Compound	Space group	Case	Theory	Result	measured
tetragonal ScIr₂Si₂	I4/mmm, no. 139	-	DFT-PBEsol	logarithmic mean energy of the phonons that couple 17.8 meV; London penetration depth without defects 51 nm; coherence length without defects 5236 nm; product of λ and the phonons' mean square energy 230 meV²	-
Sn2SeS	R3m	-	DFT-r2SCAN	mean electron mass 0.20 m_e	-
rhombohedral CsN₃S₃	R3m, no. 160	-	DFT-r2SCAN	volume 25.5 Å³/atom	-
MgVO(PO4)F2	Aea2	-	DFT-HSE06	calculated least direct gap 3.55 eV	-
monoclinic TiTeSe	P2₁/m, no. 11	-	r2SCAN, for the best-conducting or the mean polarisation	energy of the lowest plasmon for the best-conducting or the mean polarisation 6.35 eV	-
tetragonal Th₂Bi	I4/mcm, no. 140	-	DFT-r2SCAN	volume 32.4 Å³/atom	-
hexagonal KSnAs	P6₃mc, no. 186	-	r2SCAN+rVV10	mean mass of the heavier carrier 0.41 mₑ	-
cubic Li₂AgP	F4̄3m, no. 216	-	DFT-HSE06	volume 14.3 Å³/atom	-
monoclinic gallium oxide	C2, no. 5	-	DFT-r2SCAN	volume 10.8 Å³/atom	Ga2O3 (C2/m): volume = 10.44 Å³/atom (273 K, diffraction)
monoclinic Bi₂SnSe₄	C2/m, no. 12	-	r2SCAN+rVV10	energy of formation -0.43 eV/atom	-
triclinic AgNbMoO₆	P1̄, no. 2	-	DFT-r2SCAN	net moment 0.00 μB/atom	-
monoclinic CaGeI₄	P2₁/m, no. 11	-	r2SCAN+rVV10	hole mass in the heaviest direction 8.50 mₑ; holes' distance to the next band at their edge 0.24 eV; electrons' least distance to the next band, among the states near their edge 0.14 eV; holes' least distance to the next band, among the states near their edge 0.00 eV; electron mass in the lightest direction within the layers 0.24 mₑ; ratio of the heaviest to the lightest electron mass within the layers 187.8	-
monoclinic MgGa₂Ge₂O₈	P2₁/c, no. 14	-	DFT-r2SCAN	energy of formation -2.08 eV/atom	-
tetragonal Tl₂PtBr₄	I4/mmm, no. 139	gap: HSE06, wavelength: 589, thickness: 500	r2SCAN with independent particles and HSE06's gap, at 589 nm	refractive index at 589 nm, if that lies below the direct gap 2.17; birefringence at 589 nm, if that lies below the direct gap 0.172	-
monoclinic lithium metaborate	P2₁/c, no. 14	-	r2SCAN+rVV10	volume 8.9 Å³/atom	volume = 9.26 Å³/atom (diffraction)
HgIF	P-6m2	-	r2SCAN+rVV10	density 7.18 g/cm³; cohesive energy 1.81 eV/atom; states at Fermi level 0.407 per eV per atom	-
rhombohedral TiNbCN	R3m, no. 160	-	DFT-r2SCAN	volume 10.4 Å³/atom	-
CsBH4	P4/nmm	-	DFT-r2SCAN	volume 14.5 Å³/atom	-
SrRh2As2	I4/mmm	-	DFT-r2SCAN	density 7.39 g/cm³; energy above competing phases -17 meV/atom; cohesive energy 4.57 eV/atom; states at Fermi level 0.63 per eV per atom	-
beta-Na₂ThF₆	-	-	DFT-r2SCAN	energy of formation -3.84 eV/atom	-
tetragonal RbBa₂BiO	P4/mmm, no. 123	-	r2SCAN+rVV10	energy of formation -1.65 eV/atom	-
kolbeckite (ScPO₄·2H₂O)	-	-	DFT-r2SCAN	density 2.35 g/cm³; energy above competing phases 3 meV/atom; cohesive energy 4.92 eV/atom	density = 2.344 g/cm³ (kolbeckite, calculated from X-ray cell)
rhombohedral LuScH₂Cl₂	R3m, no. 160	-	r2SCAN+rVV10	energy of formation -1.61 eV/atom	-
rhombohedral Li₅Mg₃Pd₅Ge₅	R3m, no. 160	compare: mixture	RPBE against the same mixture	energy in RPBE above the mixture of its competing phases 34 meV per atom	-